Neutral v_V (site 1 of 3) in In₂V₃TiC₂ in P3m1, #156 (32-atom cell, μi = μi(pure element)) was studied in SCAN (remark: doubtful: it includes the strain energy of another functional's geometry), where its E_f equals 3.04 eV.
Within PET-MAD-S 1.6 (machine-learned potential), Cu_Pt in PdPt₆Ca₃B₂ in C2/m, #12 (1-in-18 replacement) is found to have a ΔE_sub of 1.18 eV.
SnInCu(110) in F4̄3m, #216 (4.5 Å slab) was studied in GAM (remark: doubtful: it includes the strain energy of another functional's geometry), where its surface energy equals 0.40 J/m2.
vanadium dioxide(100) in I4/m, #87 (15.0 Å slab) was studied in HSE03 (remark: doubtful), where its computed band gap equals 0.28 eV. Experiment gives bulk VO2 (monoclinic M1, P21/c) a band gap of 0.6 eV.
Within DFT-PBEsol, CdHg2Zn5S8 in P3m1 is found to have a computed width of the largest electronic gap close to EF of 0.444 eV and a computed energy separation between the highest filled and lowest empty states of 0.444 eV.
Within vdW-DF, Ga_Te in InSiTe₃ in P3̄1m, #162 (1-in-18 replacement) (remark: doubtful: it includes the strain energy of another functional's geometry) is found to have a ΔE_sub of 1.26 eV.
Neutral V_Br in NbCl₂BrI in Immm, #71 (30-atom supercell) was studied in rVV10, where its total spin magnetic moment of the cell equals 1 μ_B and its highest spin magnetic moment among all atomic sites equals 0.616 μ_B.
Within DFT-PBEsol, In3GaAl3N7 in Cm is found to have a me* of 0.15 m0.
NiCo₃ in P6̄m2, #187 was studied in DFT-HSE06, where its computed band gap equals 0.00 eV.
Within DFT-r2SCAN, NiCo in Pnma, #62 is found to have a formation energy from the elements of -0.03 eV/atom.
Within DFT-PBEsol, neutral Ag_Te (site 2 of 2) in BiAg₅Te₆ in C2/m, #12 (36-atom cell, μi = μi(pure element)) is found to have an E_f of 0.75 eV.
Within DFT-HSE06, P_S (site 1 of 5) in a sheet of Sn₄TiS₅Se₅ (1-in-10 replacement) is found to have a computed width of the largest electronic gap close to EF of 0.618 eV and a computed energy separation between the highest filled and lowest empty states of 0.000 eV.
The (100) surface of Ba2O in P4/nmm (12.6 Å film) was studied in DFT-HSE06, where its density of states N(E) averaged over approximately EF ± 0.2 eV equals 0.727 states/eV per atom.
A neutral In interstitial in In4Al3PAs6 in R3m (42-atom cell, from the pure elements) was studied in DFT-HSE06 (remark: doubtful: it includes the strain energy of another functional's geometry), where its E_f equals 3.68 eV.
Ti substituting for Ta in Ta2NbN3 in P63/mmc (1 in 16) was studied in DFT-PBEsol, where its ΔE_sub equals -0.98 eV.
Within DFT-HSE06, Zn_Ag in silver hexafluorotitanate in P3̄1m, #162 (1-in-6 replacement) is found to have a computed width of the largest electronic gap close to EF of 4.006 eV and a computed energy separation between the highest filled and lowest empty states of 0.000 eV.
Neutral V_Au (next to 8 Au, 2 Mg and 2 Zr) in Au₆ZrMg in C2/m, #12 (32-atom supercell) was studied in AM05, where its density of states N(E) averaged over approximately EF ± 0.4 eV equals 0.397 states/eV per atom.
Within DFT-r2SCAN, CuIrSrO₅(110) in C2/c, #15 (10.1 Å slab) is found to have a computed band gap of 0.00 eV.
TlCs₂As in Amm2, #38 was studied in DFT-HSE06, where its computed band gap equals 0.69 eV.
MnPt7Si2 in I4/mmm was studied in DFT-PBEsol (remark: not the ground state), where its magnetic moment equals 0.42 Bohr magnetons per atom.
Within DFT-r2SCAN, Mo₁₁Ti in C2/m, #12 is found to have a lattice parameter along the a axis of 4.456 angstrom, a cell parameter along the b axis of 13.35 angstrom and a lattice constant c of 6.298 angstrom.
HfZrAg in P4/mmm was studied in DFT-HSE06, where its density of states N(E) averaged over approximately EF ± 0.2 eV equals 0.348 states/eV per atom.
The (001) surface of Ti2GeO6 in C2/c (10.1 Å film) was studied in DFT-PBEsol, where its conduction band minimum below the vacuum level equals 4.56 eV.
Mn substituting for Fe in V3Fe in Pm-3n (1 in 8) was studied in DFT-PBEsol, where its ΔE_sub equals 0.22 eV.